First-principles data

| formula | symmetry | case | experiment | functional | remark | result |
|---|---|---|---|---|---|---|
| rutile GeO2 | P42/mnm | (101) surface, 4.8 Å film | - | DFT-PBEsol | doubtful: it includes the strain energy of another functional's geometry | surface energy per unit area 1.11 J/m² |
| orthorhombic CsScBr₂Cl | No. 65 | neutral vacant Cs site (VCs), biaxially strained by +2.25% in the (110) plane, supercell of 30 atoms, pure-element chemical potentials | - | MACE-MPA-0 (machine-learned potential) | - | formation energy 0.68 eV |
| orthorhombic ordered Mg₀.₂₅Zn₀.₅Hg₀.₂₅Se | No. 25 | - | - | DFT-r2SCAN | - | highest phonon frequency at q = 0 for the cell used in the calculation 308.7 cm^-1 |
| rhombohedral MgGeN₂ (magnesium germanium nitride) | No. 160 | neutral N self-interstitial (Nᵢ), 28-atom supercell, referenced to the pure elements | - | DFT-PBE | doubtful: it includes the strain energy of another functional's geometry | formation energy 3.32 eV |
| B2 CoFe | - | (110) surface, d_slab = 11.9 Å | - | DFT-PBEsol | - | surface energy per unit area 2.63 J/m² |
| orthorhombic ordered In₀.₄Al₀.₆As | No. 44 | (100) surface, d_slab = 4.1 Å | - | DFT-PBEsol | - | electron affinity χ 3.70 eV |
| orthorhombic Mn₂GaSi | No. 31 | (100) surface, d_slab = 5.8 Å | - | DFT-PBE | doubtful | magnetic moment 1.42 μB/atom |
| monoclinic CsH₂AsO₄ (CDA) | No. 11 | - | CsH2AsO4 (Fdd2): volume = 15.72 Å³/atom (diffraction) | DFT-r2SCAN | - | volume 15.6 Å³ per atom |